Computed values

Compound	Space group	System	Functional	Remark	Result	experiment
InGaSeTe	-	neutral indium vacancy in a sheet, 36-atom host supercell	DFT-PBEsol	doubtful	work function Φ 4.98 eV	-
SnGeO4	No. 65	neutral oxygen vacancy (next to 1 Ge and 2 Sn), 24-atom supercell, referenced to the pure elements	SevenNet-l3i5 (machine-learned potential)	-	E_f 3.86 eV	-
AlTaN2O	No. 9	-	DFT-PBE	-	minimum nearest-neighbour distance 1.773 Å	-
IrSbS	Pmn21	(110) surface, 12.1 Å film	PET-OMat-S (machine-learned potential)	-	surface formation energy 0.91 J/m2	-
KRb2Au3Sb2	R-3m	-	DFT-PBEsol	-	calculated width of the largest electronic gap close to E_F 1.067 eV; calculated electronic gap between occupied and empty levels 1.067 eV	-
TaMoCo2	No. 47	(110) slab, d_slab = 8.6 Å	DFT-PBEsol	-	surface formation energy 2.81 J/m2	-
δ-AuSn	-	(10-10) slab, d_slab = 7.5 Å	PET-OMAD-S (machine-learned potential)	-	surface formation energy 0.65 J/m2	-
tantalum phosphide	No. 43	-	DFT-PBE	-	average volume per atom 15.9 Å³/atom	-
In2BP2As	I-4m2	(100) surface, 3.8 Å film	DFT-PBEsol	-	electron affinity 4.09 eV	-
GaBAl2N2P2	No. 6	-	HSE06@PBE	-	calculated electronic band gap 1.65 eV	-
ZrTa2C3	No. 164	(11-20) slab, d_slab = 9.6 Å	vdW-DF-cx	-	work function Φ 3.53 eV	-
In2Ga6TeSe7	No. 156	-	PBE+D3(BJ)	-	formation enthalpy -0.49 eV atom⁻¹	-
PdNiGeSi	No. 31	-	SevenNet-l3i5 (machine-learned potential)	-	average volume per atom 14.5 Å³/atom	-
NiAs-type chromium monotelluride	No. 194	(11-20) slab, d_slab = 10.1 Å	DFT-r2SCAN	doubtful: it includes the strain energy of another functional's geometry	surface formation energy 0.55 J/m2	-
calcium orthostannate	No. 55	-	DFT-r2SCAN	doubtful: it includes the strain energy of another functional's geometry	formation enthalpy -2.78 eV atom⁻¹	-
InGa2AlP4	No. 8	-	DFT-PBEsol	-	lattice constant a 14.58 Å; b 3.915 Å; length of lattice vector c 6.777 Å	-
Ge3C	No. 160	phosphorus substitutional on germanium (site 9 of 12), 8.33% P doping	AM05	-	DOS near E_F (about ±0.4 eV) 0.159 states/eV per atom	-
rock-salt RbCl	Fm-3m	(001) surface, 13.1 Å film	PBE0@PBE	-	electron affinity 0.65 eV	RbCl (Fm-3m): electron affinity 0.5 eV (film, photoelectric yield with synchrotron radiation)
HfTiO4	P21	-	MACE-MPA-0 (machine-learned potential)	-	average volume per atom 10.8 Å³/atom	-
Ti2PtNiSi2	No. 26	(010) slab, d_slab = 21.7 Å	DFT-r2SCAN	-	work function Φ 4.14 eV	-
CdHg3Te4	No. 215	gallium substitutional on cadmium, 1 of 4 replaced	PBE+D3	doubtful: it includes the strain energy of another functional's geometry	substitutional energy 0.28 eV	-
TaMoS3Te	No. 156	neutral tantalum vacancy, 24-atom supercell, referenced to the pure elements	DFT (LDA)	doubtful: it includes the strain energy of another functional's geometry	E_f 5.81 eV	-
Mg4SnSiO8	No. 10	neutral antisite silicon on the magnesium sublattice (6-fold site), 28-atom supercell, referenced to the pure elements	RPBE	doubtful: it includes the strain energy of another functional's geometry	E_f 5.31 eV	-
W4Ag	No. 139	-	DFT-PBEsol	-	formation enthalpy 0.45 eV atom⁻¹	-